hexagonal barium arsenide (BaAs$_{2}$) (P6/mmm) was studied in SevenNet-l3i5 (machine-learned potential), where its volume equals 29.9 Å³ per atom. Measurements on BaAs2 (Pc) find a volume of 28.99 Å³/atom (diffraction).
Within PET-MAD-S 1.6+D3(BJ) (machine-learned potential), Al₂GaInP₄ (Pm) (3 + 3 superlattice) is found to have a volume of 21.4 Å³ per atom.